Computed values

Task: estimate the HSE06@PBE result for SnGeBi₄Te₈ in Cm.
Answer: computed lowest direct bandgap 0.281 eV

Task: estimate the DFT (PBEsol) result for the (110) surface of zinc-blende SiGe in F-43m (7.9 Å film, hydrogen-capped).
Answer: IP 4.56 eV

Task: estimate the DFT (PBEsol) result for C11b FeAl₂.
Answer: a-axis lattice constant 2.971 Å and unit-cell edge length c 8.479 Å
When it is measured, a = 3.031, c = 8.496 Å (powder XRD).

Task: estimate the DFT (PBEsol) result for the (112̄0) face of FePd (iron palladium) in R3̄m (film 8.0 angstroms in thickness) (remark: doubtful: differences from other cells or methods may come from unequal k-meshes, smearings or other settings).
Answer: highest spin magnetic moment among all atomic sites 3.041 μB

Task: estimate the HSE06+D3(BJ) result for the (11-20) surface of SrCaO2 in P-6m2 (5.1 Å film).
Answer: IP 3.21 eV

Q: What does HSEsol give for EuO (europium(II) oxide) in Fm3̄m?
A: The highest spin magnetic moment among all atomic sites is 6.710 μB.
Experiment gives it an ordered moment of 6.9 μB (rock salt, for Eu).

Task: estimate the DFT (PBEsol) result for R-niobia.
Answer: volume 13.8 Å³ per atom
In experiments on it, the volume is 14.64 Å³/atom (diffraction).

Q: What does DFT (PBEsol) give for Ni at the Co position (13-fold site) in Fe₅Co₄Pt intermetallic in P4/mmm (12.5% Ni-doped)?
A: The N(E) within ~0.4 eV of E_F is 0.856 states/eV per atom, the spin polarization P close to the Fermi level is -56.50 %, the total spin moment m_s of the cell is 40.89 μB and the highest spin magnetic moment among all atomic sites is 2.815 μB.

Q: What does DFT (PBE) give for In at the Sn position in tin silicide (SnSi₇) in P4̄3m (site fraction 1/4)?
A: The energy of substitution is 0.73 eV.

Task: estimate the DFT (r2SCAN) result for the BiCuSeO (100) surface in P4/nmm (film 7.9 angstroms in thickness) (remark: doubtful: it includes the strain energy of another functional's geometry).
Answer: γ_surf 0.47 J/m2

Task: estimate the DFT (PBE) result for P substituting for C (site 3 of 4) in Zr2Ta5C7 in C2/m (1 in 21).
Answer: N(E) within ~0.4 eV of E_F 0.300 states/eV per atom

Task: estimate the DFT (PBEsol) result for Ga₄P₂NAs in Ima2.
Answer: formation enthalpy -0.26 eV atom⁻¹

Q: What does DFT (LDA) give for Cd substituting for Y in ScYAlN3 in P3m1 (1 in 4) (remark: doubtful)?
A: The total spin moment m_s of the cell is 0.143 μB and the highest spin magnetic moment among all atomic sites is 0.013 μB.

Q: What does DFT (LDA) give for N at the O position (site 5 of 5) in niobium vanadium oxide (NbVO₅) in Cc (10% N-doped)?
A: The computed widest gap in the density of states around E_F is 1.054 eV and the computed ε(lowest unoccupied) − ε(highest occupied) is 0.000 eV.

Task: estimate the BLYP+D3 result for Cs3Sn2PbI9 in P-3m1.
Answer: electron effective mass m* 0.13 mₑ

Q: What does DFT (r2SCAN) give for a sheet of InTe in R3m (2 layers)?
A: The IP is 5.23 eV.

Q: What does DFT (r2SCAN) give for the (112̄0) face of AlCu intermetallic in P6̄m2 (film 5.5 angstroms in thickness)?
A: The γ_surf is 1.28 J/m2.

Q: What does DFT (r2SCAN) give for Sb₂S₃ (antimony(III) sulfide) in Pnma (remark: doubtful: it includes the strain energy of another functional's geometry)?
A: The formation enthalpy is -0.29 eV atom⁻¹.
Experimentally, it has a formation enthalpy of -36 kcal/mol (298 K).

Q: What does PET-MAD-S 1.6 (machine-learned potential) give for the Pt2Mo-type VNi₂ (001) surface in Immm (film 11.3 angstroms in thickness)?
A: The γ_surf is 2.83 J/m2.

Q: What does DFT (PBE) give for titanium platinum silicide (TiPtSi₂) in Pmn2₁?
A: The a-axis lattice constant is 4.045 Å, the b-axis lattice constant is 5.655 Å, the unit-cell edge length c is 5.112 Å, the density is 8.495 g/cm³, the mean distance to the closest neighbouring atom is 2.564 Å and the minimum nearest-neighbour distance is 2.541 Å.

Q: What does DFT (LDA) give for a sheet of Ti5AlI2 in I4/mmm (2 layers)?
A: The work function Φ is 3.91 eV.

Task: estimate the DFT (PBE) result for the cubic double perovskite barium yttrium tantalate (110) surface (film 12.0 angstroms in thickness).
Answer: IP 5.20 eV

Q: What does DFT (PBE) give for the (11-20) surface of AlH3 in R-3c (6.7 Å film)?
A: The electron affinity (EA) is 4.23 eV.

Task: estimate the PBE+U result for the (010) surface of CrF2 in P21/c (6.9 Å film).
Answer: electron affinity (EA) 4.07 eV

Task: estimate the DFT (PBE) result for the (100) face of strontium titanium tin oxide (Sr₂TiSnO₆) in I4/m (film 5.7 angstroms in thickness).
Answer: mean distance to the closest neighbouring atom 2.026 Å, film thickness (nucleus to nucleus) 4.827 Å and minimum nearest-neighbour distance 1.764 Å

Q: What does DFT (PBE) give for Na₂LiGa₃S₃Se₃ in P31m?
A: The a-axis lattice constant is 6.430 Å, the unit-cell edge length c is 6.725 Å, the density is 4.104 g/cm³, the mean distance to the closest neighbouring atom is 2.611 Å and the minimum nearest-neighbour distance is 2.535 Å.

Q: What does MEAM (force field) give for Pd₅Ni intermetallic in P3̄m1 (remark: without LO-TO splitting)?
A: The highest-frequency Γ mode without LO–TO splitting is 226 cm⁻¹.

Q: What does PBE+D3(BJ) give for Ge at the Ga position (site 1 of 4) in Ga₄Se₃S in P3m1 (site fraction 1/16) (remark: doubtful: the moment doesn't fit the electron count, so bands are partly filled on this k-mesh)?
A: The computed ε(lowest unoccupied) − ε(highest occupied) is 0.000 eV.

Task: estimate the AM05 result for barium strontium lead oxide (BaSrPb₂O₆) in Imm2.
Answer: formation enthalpy -1.69 eV atom⁻¹

Q: What does DFT (r2SCAN) give for P substituting for Se (site 2 of 2) in Cd3Se2Te in P3m1 (25% P)?
A: The a-axis lattice constant is 4.362 Å, the unit-cell edge length c is 10.99 Å, the average of the 4 shortest interatomic distances from the doping site is 2.576 Å and the per-atom volume change ΔV/V_0 is -2.350 %.

Task: estimate the DFT (PBEsol) result for TiNbGe₂Si₂ in C2.
Answer: a-axis lattice constant 4.880 Å, b-axis lattice constant 8.414 Å, unit-cell edge length c 4.977 Å and conventional unit-cell parameter β 119.2 °

Task: estimate the GLLB-SC result for GeSc₂SeTe₃ in Imm2.
Answer: computed lowest direct bandgap 0.743 eV